Computed values

| Compound | Symmetry | System | Functional | Remark | Result | measured |
|---|---|---|---|---|---|---|
| HfTa₂NbN₄ | P3m1 | - | GGA-PBE | - | cell volume per atom 13.6 Å3/atom | - |
| Hg₅S₃SeTe | Imm2 | - | Stillinger-Weber (force field) | - | softest optical mode frequency at q = 0 (negative if unstable) 35.92 cm⁻¹ | - |
| BiSbS₃ | C2 | - | GGA-PBEsol | - | ΔHf -0.27 eV atom⁻¹ | - |
| HfVB2 | Pmc21 | - | PET-MAD-S 1.6 (machine-learned potential) | - | ΔHf -0.82 eV atom⁻¹ | - |
| ScAlO₃ | C2/m | uniaxial strain ∥ [010]: -3% | MACE-MPA-0 (machine-learned potential) | - | total energy per atom referenced to zero strain 8.985 meV per atom; uniaxial stress σ (positive in tension) -9.217 GPa | - |
| In₂GaAs₂Sb | Cm | +1.6% biaxial strain parallel to (100) | PET-OMat-S (machine-learned potential) | - | cell volume per atom 30.4 Å3/atom | - |
| CeZn₅ | P6/mmm | - | MACE-MPA-0 (machine-learned potential) | - | cell volume per atom 17.7 Å3/atom | volume = 18.21 Å³/atom (diffraction) |
| Cu4GaTaO8 | I-4m2 | - | HSEsol | - | maximum site-projected spin moment 0.729 μB | - |
| ZrTa₃AlC₅ | R3m | uniaxial strain ∥ [0001]: -0.75% | DFT-LDA | - | D(E) averaged from about 0.2 eV below to about 0.2 eV above EF 0.225 states/eV per atom; total energy per atom referenced to zero strain 0.896 meV per atom; uniaxial stress σ (positive in tension) -3.500 GPa | - |
| V₂CoIrSi₈ | R3m | - | PET-OMat-S (machine-learned potential) | - | bulk modulus K 140 GPa | - |
| IrPtAl₂ | P4/mmm | - | MACE-MPA-0 (machine-learned potential) | - | softest optical mode frequency at q = 0 (negative if unstable) 45.84 cm⁻¹ | - |
| MgCuF₃ | P2/m | - | mBJ | - | electron effective mass 1.01 m_e | - |
| NbVN₂ | Pmm2 | +1.6% (001) biaxial strain, out-of-plane dimension fixed | GGA-PBE | without LO-TO splitting | top zone-centre optical mode 593 cm⁻¹ | - |
| Ti₂NbTa₂C₅ | C2/m | - | SevenNet-0 (machine-learned potential) | - | cell volume per atom 10.9 Å3/atom | - |
| Ag₇CuNi₄Sn₄ | Pm | -1% biaxial strain parallel to (010) | GGA-PBE | - | a-axis length 5.752 angstrom; b lattice parameter 4.493 angstrom; c 10.51 angstrom; theoretical density 9.472 g cm⁻³; average distance from each atom to its closest neighbor 2.684 angstrom; shortest Ag–neighbor distance in the first coordination shell 2.672 angstrom | - |
| TaNb₃N₄ | P6̄m2 | - | DFT-LDA | - | ΔHf -1.76 eV atom⁻¹ | - |
| NbMoB₄ | Pmmm | - | GGA-PBE | doubtful: it includes the strain energy of another functional's geometry | ΔHf -0.50 eV atom⁻¹ | - |
| AlN | P6₃/mmc | - | r²SCAN+rVV10 | - | electron effective mass 0.31 m_e | - |
| corundum-type In2O3 | R-3c | - | RPBE | doubtful: it includes the strain energy of another functional's geometry | ΔHf -1.36 eV atom⁻¹ | formation enthalpy = -925.92 kJ/mol (α, 298 K) |
| Sn₂GeGa₅ | P3m1 | lattice fixed to that of Sn₂GeSi₅ | r²SCAN | - | D(E) averaged from about 0.2 eV below to about 0.2 eV above EF 0.456 states/eV per atom | - |
| HfRuTi2O8 | P2 | on the lattice of HfZrTi2O8 | GGA-PBEsol | - | magnetic moment per atom 0.17 μB per atom | - |
| PbCdSnTe4 | R3m | - | GGA-PBEsol | - | D(E) averaged from about 0.2 eV below to about 0.2 eV above EF 0.555 states/eV per atom | - |
| TiTaSi₄ | F222 | -2% biaxial strain parallel to (010) | GGA-PBEsol | - | D(E) averaged from about 0.2 eV below to about 0.2 eV above EF 0.256 states/eV per atom; total energy per atom referenced to zero strain 19.41 meV per atom; mean in-plane stress σ∥ (positive = tensile) -11.14 GPa | - |
| calcite-type GaBO₃ | - | - | HSEsol | - | theoretical energy gap 6.12 eV | - |
| Sn2HfTiO6 | Amm2 | +1.2% uniaxial strain along [001] | GGA-PBEsol | - | electron effective mass 0.98 m_e | - |
| BaCaHf2O6 | Pmm2 | - | PW91 | doubtful: it includes the strain energy of another functional's geometry | ΔHf -3.33 eV atom⁻¹ | - |
| VPtS₄ | P2/m | - | LDA (VWN) | - | magnetic moment per atom 0.18 μB per atom | - |
| BN | - | free-standing 2D crystal, εxx = +2.4%, other strain components zero, x ∥ shortest lattice vector | GGA-PBE | - | average distance from each atom to its closest neighbor 1.456 angstrom; thickness between the outermost atoms 0.000 angstrom; shortest B–neighbor distance in the first coordination shell 1.456 angstrom; distance from B to its farthest first-shell neighbor 1.473 angstrom | - |
| Sn₂SO₅ | C2/m | - | SCAN | - | ΔHf -1.49 eV atom⁻¹ | - |
| TiSn₂SiO₈ | P1̄ | - | GGA-PBEsol | - | theoretical density 5.784 g cm⁻³; average distance from each atom to its closest neighbor 1.875 angstrom; a-axis length 4.641 angstrom; b lattice parameter 5.418 angstrom; c 5.448 angstrom; Si-site bond length averaged over the 6 nearest neighbours 1.825 angstrom | - |
| Sr₂H₂ClBr | P4mm | - | SevenNet-l3i5 (machine-learned potential) | - | softest optical mode frequency at q = 0 (negative if unstable) 80.62 cm⁻¹ | - |
| Hg₂PbSe₂Te | Immm | - | WC | - | D(E) averaged from about 0.2 eV below to about 0.2 eV above EF 0.325 states/eV per atom | - |